Simulation summary

| crystal | space group | case | measured | functional | result |
|---|---|---|---|---|---|
| cubic BaSnO3 | Pm-3m | started as Amm2 | volume = 13.87 Å³/atom (diffraction) | MACE-MPA-0 (machine-learned potential) | V/N 14.7 Å^3/atom |
| Pb2ZrTiO6 | Fm-3m | - | - | GGA-PBEsol | density 8.251 g/cc; mean nearest-neighbour distance 2.144 Å; length of lattice vector a 8.056 Å; mean distance d_avg of the 12 nearest atoms from the Pb site 2.849 Å |